Computed values

rigid-ion Morse (force field) predicts that tetragonal BaSrZr2O6 in P4/mmm (+1.5% (001) biaxial strain) has an elastic strain energy of 8.337 meV per atom and a direction-averaged in-plane stress σip (positive for tension) of 5.873 GPa. PBE predicts that monoclinic ordered Si0.5Sn0.5 in C2/c (+0.5% (001) biaxial strain) has a computed direct band gap of 0.370 eV. r2SCAN gives orthorhombic Tl3B2Ta2NbO12 in Amm2 a volume per atom of 13.5 Å3/atom. r2SCAN+D3(BJ) predicts that rhombohedral Bi8Te9 in R-3m (-1% (0001) biaxial strain) has an elastic strain energy of 1.497 meV per atom and a direction-averaged in-plane stress σip (positive for tension) of -0.697 GPa. PBE0@PBE predicts that monoclinic indium metaphosphate (InP3O9) in Cc (+1.6% (001) biaxial strain) has a computed VBM–CBM gap of 6.93 eV. Measurements on unstrained InP3O9 (phase not stated) find a band gap of 5.6 eV. PBE predicts that CoNi3Si8 in C2/m has a shortest Si–X distance (X in the first shell) of 2.312 Å and a longest Si bond length in the first coordination shell of 2.713 Å. MACE-MPA-0 (machine-learned potential) gives AgCd2FeO4 in P2/m (remark: without LO-TO splitting) a highest phonon wavenumber at q = 0 (without LO–TO splitting) of 467 1/cm. PBE predicts that tetragonal Mn2CoPd in P4/mmm has a N(E) within ~0.2 eV of EF of 0.461 states/eV per atom, a mean carrier speed at the Fermi energy of 3.694 10⁵ m/s and a maximum local spin moment of 3.531 μB. PBEsol gives trigonal PbCdSe2 in P3m1 a minimum optical phonon frequency ω_min at the Γ point (imaginary modes negative) of 11.07 1/cm. LDA gives hcp magnesium an incompressibility of 42 GPa. When it is measured, the bulk modulus is 34.1 GPa (hcp). MACE-MPA-0 (machine-learned potential) predicts that cubic LiYCu4 in F-43m (remark: without LO-TO splitting) has a highest phonon wavenumber at q = 0 (without LO–TO splitting) of 261 1/cm. PBE predicts that monoclinic Ba2SrTi3O9 in Cm (-0.5% (001) biaxial strain) has a computed VBM–CBM gap of 2.34 eV. LDA predicts that orthorhombic germanium monosulfide (GeS) in Pnma (in the unit cell of GeSe) has a shear modulus (VRH average) of 16.04 GPa, an aggregate Young's modulus Y (VRH) of 35.45 GPa and a ν (Hill average) of 0.105. PBEsol gives rhombohedral ordered Sc0.6Al0.4N in R-3m ((0001) biaxial strain, ε∥ = +2.4%, ε⊥ = 0) an average nearest-neighbour interatomic distance of 2.172 Å, a shortest Sc–X distance (X in the first shell) of 2.227 Å and a longest Sc bond length in the first coordination shell of 2.232 Å. r2SCAN predicts that a sheet of GeSb2Se2Te2 (remark: doubtful: the k-points may have missed a band edge, or a crossing of bands) has an electron effective mass m* of 0.18 m₀. rev-vdW-DF2 predicts that monoclinic MoReTe4 in C2/m (uniaxially strained by +1.2% along [010]) (remark: doubtful) has an elastic strain energy of 0.911 meV per atom. r2SCAN predicts that η2-AlCu has a N(E) within ~0.2 eV of EF of 0.196 states/eV per atom and an energy difference ΔE with respect to the P-1 phase of 0.49 meV per atom. PBE+D3(BJ) predicts that ε-indium monoselenide has an incompressibility of 28 GPa. Experimentally, InSe (3-layer polytype, R3m) has a bulk modulus of 24 GPa (single crystal, single-crystal X-ray diffraction under pressure). PBEsol predicts that rhombohedral CoNiSi4 in R-3m (-2.4% (0001) biaxial strain) has a N(E) within ~0.4 eV of EF of 0.187 states/eV per atom, an elastic strain energy of 17.84 meV per atom and a direction-averaged in-plane stress σip (positive for tension) of -9.359 GPa. MACE-MPA-0 (machine-learned potential) gives HfSnSi2O8 in Pm a volume per atom of 10.2 Å3/atom. TPSS gives GeTi3O8 in C2 (remark: doubtful: it includes the strain energy of another functional's geometry) a formation energy of -2.60 eV/atom. PBEsol gives zinc-blende Si0.5Ge0.5 a volume per atom of 21.5 Å3/atom. MACE-MPA-0 (machine-learned potential) gives TaNb3As2Bi2 in Pmm2 (+1.5% uniaxial strain along [001]) a volume per atom of 20.4 Å3/atom. PET-MAD-S 1.6 (machine-learned potential) gives monoclinic ordered Si1.5Ge0.5C in Cm (-0.75% (001) biaxial strain) an elastic strain energy of 1.136 meV per atom and a direction-averaged in-plane stress σip (positive for tension) of -1.921 GPa.